Within GGA-PBEsol, AsNO in I212121 (on the lattice of PNO) is found to have a m_e* of 0.40 mₑ.
Nb2CrB6 in P6/mmm was studied in MACE-MPA-0 (machine-learned potential), where its Voigt–Reuss–Hill shear modulus equals 200.0 GPa, its Hill Young's modulus E_H equals 480.9 GPa, its c11 equals 557.0 GPa, its c12 equals 99.23 GPa, its c13 equals 169.5 GPa and its c33 equals 436.0 GPa.
Within GW (G₀W₀@r2SCAN), Mg2HgSe2Te in #8 is found to have a theoretical energy gap of 2.35 eV.
Within GGA-PBEsol, Ba2ZnAsBi in #36 is found to have a density of states within about 0.2 eV of the Fermi energy of 0.282 states/eV per atom.
Within GW (G₀W₀@r2SCAN), BiNbO4 in #13 is found to have a theoretical energy gap of 3.33 eV. As measured, BiNbO4 (phase not stated) has a band gap of 3.5 eV.
Within r²SCAN, SiO2 in P21/c (-1.5% biaxial strain in the (100) plane) is found to have a volume per atom of 15.4 A^3/atom. Measurements on unstrained SiO2 (P3221) find a volume of 12.56 Å³/atom (298 K, diffraction).
Within r²SCAN, BeAg2PbTe4 in #40 is found to have a density of states within about 0.4 eV of the Fermi energy of 0.412 states/eV per atom.
Within rev-vdW-DF2, Pb3P2O8 in #12 (remark: doubtful: it relaxed to a cell whose proportions differ from the given one's by over 8%) is found to have a theoretical minimum direct energy gap of 3.491 eV.
Within r²SCAN, Y3ScS4 in #221 is found to have a theoretical energy gap of 0.00 eV.
Within GGA-PBEsol, Sc4P2SbAsO16 in #71 is found to have a theoretical energy gap of 0.86 eV.
Co2Ni2GaSb in #187 was studied in MACE-MPA-0 (machine-learned potential), where its heat of formation equals -0.08 eV atom⁻¹.
Within HSE, VFe4AlSi2 in #166 (R-3m configuration, 100% heteroatomic pairs) is found to have a theoretical energy gap of 1.43 eV.
Within GGA-PBEsol, Nb4Mo3Ni2 in P-3m1 (-0.75% uniaxial strain along [1-100]) is found to have a density of states within about 0.2 eV of the Fermi energy of 1.095 states/eV per atom, a strain energy E_s of 0.408 meV per atom and a uniaxial stress (tension positive) of -1.264 GPa.
Within HSE12, Mn3Sn2 in #62 (under biaxial strain of -0.75% in the (001) plane) (remark: doubtful) is found to have a volume per atom of 20.9 A^3/atom.
AuTaF6 in #148 was studied in rSCAN, where its theoretical energy gap equals 2.15 eV.
Within r²SCAN, K2NaGeOF5 in I4mm (+0.75% biaxial strain in the (110) plane) is found to have a volume per atom of 13.9 A^3/atom.
Within GLLB-SC, GeH3BCl5NSi in #11 (under 1 GPa pressure) is found to have a directionally averaged hole effective mass (harmonic mean) of 2.830 mₑ.
Ca4Sn2S3O5 in #6 (under biaxial strain of +1% in the (001) plane) was studied in HSE, where its maximum first-shell bond length around calcium equals 2.812 Å and its out-of-plane strain ε_⊥ for the (001) orientation equals -0.753 %.
Ti6NbAl5 in #10 (under 4 GPa pressure) was studied in r²SCAN, where its density of states within about 0.4 eV of the Fermi energy equals 0.744 states/eV per atom.
Within r2SCAN+D3(BJ), beta-TeO2 (under biaxial strain of -1.5% in the (001) plane) is found to have a m_e* of 0.50 mₑ.
Within rVV10, CO2 phase III (remark: doubtful: two programs disagree under rVV10) is found to have a volume per atom of 14.0 A^3/atom. Measurements on CO2 (Pa-3) find a volume of 14.82 Å³/atom (150 K, diffraction).
Within GGA-PBEsol, Ni2Co3Ru5 in Amm2 (Amm2 order with 60% unlike pairs) is found to have a volume per atom of 11.9 A^3/atom.
IrCoCu2Al6 in P3m1 was studied in LDA (remark: doubtful: it includes the strain energy of another functional's geometry), where its heat of formation equals -0.48 eV atom⁻¹.
Within GFN1-xTB (tight binding), 1T-TiS2 in #164 (remark: doubtful: it relaxed to a cell whose proportions differ from the given one's by over 8%) is found to have a theoretical energy gap of 0.00 eV. As measured, it has an optical gap of 0.7 eV (C6 (CdI2 type), 298 K, near-stoichiometric, slightly Ti-rich).